Calculated properties

Crystal	Space group	System	experiment	Theory	Remark	Result
Zr₃C₂	#167	-	-	PET-OMAD-S (machine-learned potential)	-	modulus of rigidity (Hill average) 80.44 GPa; Hill-averaged Young's modulus 207.2 GPa; C11 266.9 GPa; C12 128.0 GPa; C13 93.42 GPa; C33 300.4 GPa
zinc-blende Si₀.₅Ge₀.₅	-	(110) surface, film thickness: 9.8 Å, termination: H	-	PBE	-	electron affinity (EA) 3.3 eV
GeSiCSn	#186	-	-	r2SCAN	-	length of lattice vector a 3.718 Å; lattice parameter c 12.35 Å
ordered Hf₀.₅Ti₀.₅O₂	#8	Nb_{Ti} defect (6-fold site), 16.7% Nb doping	-	PBEsol	-	total spin magnetic moment of the cell 1 Bohr magnetons; maximum atom-resolved spin moment 0.266 Bohr magnetons
AuCo₃Th₂	#187	-	-	PBEsol	-	magnetic moment 0.1 μ_B/atom
MnCoN₂	#160	(11-20) surface, 4.5 Å thick	-	PBEsol	doubtful	vacuum work function 5.1 eV
BiSb₃Se₂Te₂S₂	-	two-dimensional crystal	-	HSE06@PBE	-	valence band maximum below the vacuum level 5.4 eV
AlGaIn₅N₇	#160	Va_{N}× defect (site 4 of 7), supercell size: 42 atoms	-	PBE	-	average outward movement of the atoms coordinating the defect site -0.040 Å; maximum atomic displacement in the host lattice 0.191 Å
Nb3Co4Al5	Pm	-	-	SevenNet-0 (machine-learned potential)	-	B0 161 GPa
NbMoS4	Pmma	sheet, 2 layers	-	PBE+D2	-	vacuum work function 6.0 eV
germanium	-	-	volume = 22.64 Å³/atom (298 K, diffraction)	PBE	-	volume per atom 24 Å³/atom
ordered Al₀.₇₅Ga₀.₂₅N	#221	N_{Al}× defect, supercell size: 32 atoms	Al0.75Ga0.25N (alloy, wurtzite, P63mc): band gap = 5.25 eV (film, 300 K, deep-UV photoluminescence)	HSE06@PBE	-	calculated max. energy gap near EF 2.405 eV; calculated E_gap (HOMO-LUMO) 2.405 eV
AgAuF4	I4/mcm	-	-	revTPSS	-	calculated max. energy gap near EF 0.720 eV; calculated E_gap (HOMO-LUMO) 0.689 eV
ordered Mg₀.₇₅Zn₀.₂₅O	#12	(010) surface, 6.0 Å thick	-	HSE06@PBE	-	valence band maximum below the vacuum level 6.2 eV
CoPt	-	(110) film, about 11 Å thick, with Al for the outermost Pt	-	WC	-	magnetic moment 0.8 μ_B/atom
Sr₂RbCsCl₆	#38	-	-	HSE06	-	calculated VBM–CBM gap 6.5 eV